Simulation summary

optPBE-vdW predicts that Au₂BeSe₄Si (I4̄2m) has a mean atomic volume of 23.1 Å^3/atom.
SevenNet-0 (machine-learned potential) predicts that Ag₃AsS₄ (I4̄2m) has a mean atomic volume of 23.4 Å^3/atom. In experiments on Ag3AsS4 (Pmn21), the volume is 22.33 Å³/atom (diffraction).
rVV10 gives Al₂NP (R3m) a mean atomic volume of 15.5 Å^3/atom.
GGA-PBEsol gives Cs2LiIrO6 (Fm-3m) a mean atomic volume of 14.9 Å^3/atom.
r²SCAN predicts that intermetallic Nb₃Ru₆In₂Ga (Immm) has a mean atomic volume of 15.5 Å^3/atom.
GGA-PBEsol gives Ca2Sn4Se5S (Cmmm) a mean atomic volume of 25.7 Å^3/atom.
r²SCAN predicts that intermetallic ReIr₅ (Cmmm) has a mean atomic volume of 14.3 Å^3/atom.
mBEEF gives intermetallic MgAgAl₄ (C2/m) (+2.4% biaxial strain parallel to (001)) a mean atomic volume of 17.0 Å^3/atom.
LAK gives AlBN₂ (P4̄m2) a mean atomic volume of 8.1 Å^3/atom.
r²SCAN gives tungsten indium gallium oxide (W₂InGaO₈) (Imm2) a mean atomic volume of 11.3 Å^3/atom.
rigid-ion Morse (force field) gives calcium titanium oxide (Ca₂TiO₄) (Pbam) a mean atomic volume of 12.5 Å^3/atom.
GGA-PBEsol predicts that yttrium indium gallium nitride (YInGa₂N₄) (I4̄) (-2.4% biaxial strain parallel to (001)) has a mean atomic volume of 13.6 Å^3/atom.
AM05 predicts that OPb₂SSr₆ (Fm3̄m) has a mean atomic volume of 31.1 Å^3/atom.
GGA-PBEsol gives AlAs₂B₄Sb₃ (Imm2) (uniaxially strained by +1.5% along [001]) a mean atomic volume of 17.8 Å^3/atom.
LDA predicts that scandium yttrium nitride (Sc₂YN₃) (P3̄m1) has a mean atomic volume of 11.9 Å^3/atom.
r²SCAN predicts that vanadium tantalum niobium carbide (VTa₃Nb₂C₃) (P3m1) has a mean atomic volume of 13.4 Å^3/atom.
rVV10 predicts that GaInSe₂Te (Cm) (-0.75% biaxial strain parallel to (001)) has a mean atomic volume of 28.9 Å^3/atom.
LDA predicts that Ga₂In₂S₅Se (C2) has a mean atomic volume of 20.1 Å^3/atom.
HSE gives intermetallic BaLa₂Ru (R3m) a mean atomic volume of 39.5 Å^3/atom.
rVV10 gives F₂O₆P₂Zr (P3̄m1) (+1% biaxial strain parallel to (0001)) a mean atomic volume of 13.9 Å^3/atom.
HSE predicts that silver thallium aluminum selenide (AgTl₄AlSe₈) (P4̄2m) has a mean atomic volume of 29.8 Å^3/atom.
r²SCAN gives Mo3In (Pm-3n) a mean atomic volume of 16.6 Å^3/atom.
PET-MAD-S 1.6 (machine-learned potential) predicts that zirconium tantalum silicide (ZrTaSi) (I4/mmm) has a mean atomic volume of 18.2 Å^3/atom.
rev-vdW-DF2 predicts that cesium gallium selenide (CsGaSe₂) (C2) (remark: doubtful: it relaxed to a cell whose proportions differ from the given one's by over 8%) has a mean atomic volume of 36.4 Å^3/atom.
r²SCAN predicts that zinc telluride (ZnTe) (F4̄3m) has a mean atomic volume of 28.6 Å^3/atom. Experimentally, it has a volume of 28.22 Å³/atom (diffraction).
SevenNet-l3i5 (machine-learned potential) predicts that HfPt2Ni (I4/mmm) has a mean atomic volume of 15.5 Å^3/atom.
PET-MAD-S 1.6 (machine-learned potential) predicts that tantalum germanide (Ta₂Ge) (I4/mmm) has a mean atomic volume of 17.2 Å^3/atom.
GAM gives RbZnAs (P63/mmc) a mean atomic volume of 30.9 Å^3/atom.
Vashishta (force field) predicts that wurtzite InP (uniaxially strained by -0.75% along [11̄00]) has a mean atomic volume of 25.8 Å^3/atom. As measured, unstrained InP (F-43m) has a volume of 25.27 Å³/atom (diffraction).
WC predicts that cesium rubidium lanthanum oxide (CsRbLa₂O₄) (P6̄m2) (-1.5% biaxial strain parallel to (0001)) has a mean atomic volume of 19.5 Å^3/atom.
GGA-PBEsol predicts that beryllium carbide (Be₂C₃) (Pnnm) (uniaxially strained by +1.2% along [010]) has a mean atomic volume of 8.1 Å^3/atom.
GGA-PBEsol predicts that lithium scandium tin oxide (LiScSn₂O₆) (R3) has a mean atomic volume of 11.5 Å^3/atom.